Computed values

Ca$_2$IrB (calcium iridium boride) in R3m, neutral vacant B site, 28-atom host supercell | r2SCAN meta-GGA | DOS within ~0.4 eV of E$_F$: 0.536 states/eV per atom
zinc-blende indium arsenide in F$\bar{4}$3m | HSE06 hybrid DFT | computed widest DOS gap near the Fermi level E$_F$: 0.478 eV | computed highest occupied to lowest unoccupied eigenvalue gap: 0.478 eV [measured: band gap 0.35 eV (zincblende, 300 K)]
Fe-Pt compound FePt$_4$ in I4/m, (100) facet, film thickness 12.2 Å | r2SCAN meta-GGA | work function Φ: 5.15 eV
Mn3Co2Te6 in R-3 | PET-OMat-S (machine-learned potential) | Θ$_D$ (elastic): 235.0 K
CaRuP (calcium ruthenium phosphide), film with its surfaces parallel to the (100) planes, slab thickness of about 12 Å, indexed in the ordered cell, Ca atoms nearest the surface replaced with Mg | DFT (PBEsol) | work function Φ: 4.21 eV
epsilon-iron monosilicide | r2SCAN meta-GGA | lattice constant a: 4.405 angstrom | calculated density: 6.524 g/cm³ | nearest-neighbor distance averaged over all atoms: 2.257 angstrom | smallest interatomic separation: 2.257 angstrom [measured: a = 4.486 Å (B20 cubic chiral, single crystal, 300 K, single-crystal X-ray diffraction), density 6.162 g/cm³ (X-ray)]
TiRuP (titanium ruthenium phosphide) in P31m, As dopant on a P site (next to 6 Ru and 3 Ti), 1 out of 9 | r2SCAN meta-GGA | lattice constant a: 6.225 angstrom | lattice constant c: 3.704 angstrom | average bond length at the dopant site (9 nearest neighbors): 2.538 angstrom | relative variation of the volume per atom: 1.185 %
Hf$_3$Ge$_2$ (hafnium germanide) in P4/mbm, Mg dopant on a Ge site, 1 out of 12 | SevenNet-l3i5 (machine-learned potential) | ΔE$_{sub}$: 2.30 eV